Computed values

palladium disulfide (Pbca) by PBE+D3(BJ) → a-axis length 5.516 Å, lattice parameter b 5.580 Å, unit-cell edge length c 7.084 Å [measured: a = 5.46, b = 5.541, c = 7.531 Å (powder, on the paper's own axes)]
N1 Nb1 Ta1 (P3m1) by DFT (PBEsol) → bulk modulus 270 GPa
Hf2 Se6 Zr1 (C2/m), nanosheet, layer count 1 by DFT-LDA → theoretical VBM–CBM gap 0.40 eV
(10-10) As2 S6 Ti1 Tl2 surface (P-3), 5.7-Å-thick slab by PW91 → ionization potential 4.82 eV
ordered Mg0.25Zn0.375Cd0.375O (Pm) by DFT (r2SCAN) → V/N 13.4 Å³ per atom
(100) t-zirconium dioxide surface, 3.6-Å-thick slab by PBE0@PBE → electron affinity χ 1.63 eV [measured: ZrO2 (phase not stated): electron affinity 2.07 eV]
ordered Mg0.5Zn0.5F2 (Cmmm), neutral Zn vacancy defect, 24-atom simulation cell, -2% equibiaxial strain parallel to (001), a {001} plane of the underlying tetragonal lattice by DFT (PBE) → average displacement of first-nearest-neighbor atoms away from the defect site 0.122 Å, largest displacement of a host atom 0.182 Å
Nb2AsP (Pmm2), (100) surface, 8.4 Å film by optB88-vdW (remark: doubtful: it includes the strain energy of another functional's geometry) → surface energy γ 2.43 J/m2
BiSb3Se2Te4, sheet by LAK → ionization potential 5.09 eV
HfSnO4 (I41md), neutral Hf-on-Sn antisite, 24-atom cell, from the pure elements by SevenNet-l3i5 (machine-learned potential) → E_f -5.82 eV
Cr2SbBr2I (Pmm2), sheet, 2 layers by rev-vdW-DF2 → net magnetization 1.12 Bohr magnetons per atom
(11-20) Cs1 Lu1 S2 surface (P63/mmc), 7.9-Å-thick slab by PBEsol+D3 → electron affinity χ 1.51 eV